At the GGA-PBEsol level, SnHgCu2SSe3 [Cm] shows a bulk modulus K of 65 GPa.

According to r2SCAN meta-GGA, Pd4AuCu [P4/mmm] has a density of states within about 0.2 eV of the Fermi energy of 1.223 states/eV per atom, a ħω_p (directional average) of 5.853 eV, an in-plane Drude plasma frequency of 6.070 eV, an intraband plasma frequency ω_p (E ∥ c) of 5.391 eV, a mean ρ_0 × λ over crystal directions of 7.796 10⁻¹⁶ Ω m² and a ρ_0λ within the basal plane of 7.139 10⁻¹⁶ Ω m².

According to rMS-RPBEl, BaAu2P4 [I4/mmm] has a density of states within about 0.2 eV of the Fermi energy of 0.329 states/eV per atom.

At the GGA-PBEsol level, RuPb2 [I4/mcm] (at 1.5 GPa) shows a calculated band gap of 0.00 eV.

According to GGA-PBEsol, Zn2Ba2Sb2O [P6_3/mmc] (remark: without LO-TO splitting) has a highest phonon wavenumber at q = 0 (without LO–TO splitting) of 497 cm-1.

According to EAM (force field), Ag5Fe4 [I4/mmm] has a bulk modulus K of 124 GPa.

At the GGA-PBEsol level, MgZn3S2Se2 [R3m] (+1% uniaxial strain along [0001], other dimensions held) shows a static dielectric constant κ of 9.2.

At the GGA-PBEsol level, In2PAs [P21/m] shows a bulk modulus K of 55 GPa.

According to HSE06 hybrid DFT, ZrSiC2 [P3m1] has a calculated band gap of 1.50 eV.

At the r2SCAN meta-GGA level, ScTa5 [P-62m] shows a mean atomic volume of 19.2 Å^3/atom.

At the HSE06 hybrid DFT level, CdCl3 [C2] shows an E_f of -0.86 eV/atom.

According to PET-OMat-S (machine-learned potential), Pb2Fe [I4/mcm] has an isotropic shear modulus μ (Hill approximation) of 25.95 GPa, an aggregate Young's modulus Y (VRH) of 65.96 GPa, a single-crystal elastic constant C11 of 89.57 GPa, a single-crystal elastic constant C12 of 19.50 GPa, a single-crystal elastic constant C13 of 29.41 GPa and a single-crystal elastic constant C33 of 98.11 GPa.

At the HSE12 level, AuAg3La2Si4 [C222] shows a mean atomic volume of 19.6 Å^3/atom.

According to GGA-PBEsol, Ge2BiSbSe5 [Cm] (-1% uniaxial strain along [100]) has a strain energy E_s of 0.510 meV per atom and a σ (uniaxial, tension positive) of -0.637 GPa.

At the HISS level, CuNa2AsS4 [I-42m] shows a calculated band gap of 2.70 eV.

According to HSE06 hybrid DFT, wurtzite beryllium oxide [P6_3mc] (-1% biaxial strain in the (10-10) plane) has a calculated band gap of 9.74 eV. Measurements on unstrained BeO (wurtzite, P63mc) find a band gap of 10.6 eV.

According to GGA-PBEsol, MoSiB4 [Immm] has an E_f of 0.03 eV/atom.

According to r2SCAN meta-GGA, CdN6 [C2] (at 5 GPa) has a static dielectric constant κ of 15.7.

At the N12-SX level, wurtzite BeTe [P63mc] (-1.2% biaxial strain in the (0001) plane) shows a calculated direct gap E_g,dir of 3.655 eV. Measurements on unstrained BeTe (F-43m) find a smallest direct gap of 4.2 eV.

At the HSE06 hybrid DFT level, SnAlSc [I4/mmm] (remark: doubtful: it includes the strain energy of another functional's geometry) shows an E_f of -0.48 eV/atom.

At the r²SCAN-L level, LiH3S2 [C2/m] (remark: doubtful) shows an orientationally averaged effective hole mass (harmonic average) of 1.535 mₑ.

According to GGA-PBEsol, CdMg3O2S2 [C2] has a calculated direct gap E_g,dir of 1.851 eV.

At the HSE06 hybrid DFT level, Co3Ru2 [C2/m] shows a magnetic moment of 1.46 Bohr magnetons per atom.

At the rVV10 level, TaOI2 [C2/m] shows an E_f of -1.63 eV/atom.